Calculated properties

Within WC, Mo2AsP (P-6m2) (on the lattice of Ta2AsP) is found to have a DOS within ~0.2 eV of E_F of 0.476 states/eV per atom and an average band velocity magnitude at E_F of 5.405 10⁵ m/s.

When Ir (Fm-3m) is measured, the product of resistivity and mean free path is 3.8 10⁻¹⁶ Ω m² (film, 295 K, by Fuchs' model, Fuchs-Sondheimer fit of resistivity against thickness). Within PBEsol, fcc Ir (Fm-3m) (+1.5% biaxial strain in the (001) plane) is found to have a DOS within ~0.2 eV of E_F of 0.926 states/eV per atom, an average band velocity magnitude at E_F of 7.772 10⁵ m/s, a direction-averaged ω_p of 10.56 eV, a Drude ħω_p (ab-plane component) of 10.62 eV, a Drude plasma energy ħω_p along the c axis of 10.45 eV and a ρ_0λ averaged over transport directions of 3.709 10⁻¹⁶ Ω m².

NaAlSi (P4/nmm) was studied in PBE+D3(BJ), where its DOS within ~0.2 eV of E_F equals 0.139 states/eV per atom.

Within PBE, Ga2PN (P3m1) is found to have a DOS within ~0.2 eV of E_F of 0.091 states/eV per atom.

Within PBEsol, YP (Fm-3m) is found to have a DOS within ~0.2 eV of E_F of 0.114 states/eV per atom, a G_VRH of 61.98 GPa, a Young's modulus E in the Hill approximation of 151.8 GPa, a C11 of 220.9 GPa, a C12 of 27.08 GPa and a C44 of 45.59 GPa.

In2Pt (Fm-3m) was studied in PBEsol, where its DOS within ~0.2 eV of E_F equals 0.376 states/eV per atom, its average band velocity magnitude at E_F equals 11.42 10⁵ m/s, its direction-averaged ω_p equals 7.805 eV and its ρ_0λ averaged over transport directions equals 9.468 10⁻¹⁶ Ω m².

When TaC (Fm-3m) is measured, the plasma energy is 7.9 eV (fit to optical phase data). B1 tantalum monocarbide was studied in PBE, where its DOS within ~0.2 eV of E_F equals 0.322 states/eV per atom, its average band velocity magnitude at E_F equals 9.435 10⁵ m/s, its direction-averaged ω_p equals 8.318 eV and its ρ_0λ averaged over transport directions equals 6.931 10⁻¹⁶ Ω m².

Within WC, bct tin (I4/mmm) is found to have a DOS within ~0.2 eV of E_F of 0.518 states/eV per atom, an average band velocity magnitude at E_F of 15.50 10⁵ m/s, a direction-averaged ω_p of 11.31 eV, a Drude ħω_p (ab-plane component) of 11.42 eV, a Drude plasma energy ħω_p along the c axis of 11.07 eV and a ρ_0λ averaged over transport directions of 6.144 10⁻¹⁶ Ω m².

cubic niobium monocarbide (+1.6% biaxial strain in the (111) plane, other dimensions held) was studied in PBEsol, where its DOS within ~0.2 eV of E_F equals 0.372 states/eV per atom, its average band velocity magnitude at E_F equals 7.949 10⁵ m/s, its direction-averaged ω_p equals 7.388 eV, its Drude ħω_p (ab-plane component) equals 7.349 eV, its Drude plasma energy ħω_p along the c axis equals 7.468 eV and its ρ_0λ averaged over transport directions equals 7.252 10⁻¹⁶ Ω m².

diplatinum silicide (Pt2Si) (I4/mmm) was studied in PBE, where its DOS within ~0.2 eV of E_F equals 0.255 states/eV per atom, its average band velocity magnitude at E_F equals 10.45 10⁵ m/s, its direction-averaged ω_p equals 7.038 eV, its Drude ħω_p (ab-plane component) equals 5.902 eV, its Drude plasma energy ħω_p along the c axis equals 8.883 eV and its ρ_0λ averaged over transport directions equals 11.28 10⁻¹⁶ Ω m².

Within r2SCAN, MoTa2N3 (P-6m2) is found to have a DOS within ~0.2 eV of E_F of 0.375 states/eV per atom.

Within r2SCAN, AlB2-type hafnium diboride (P6/mmm) is found to have a DOS within ~0.2 eV of E_F of 0.097 states/eV per atom.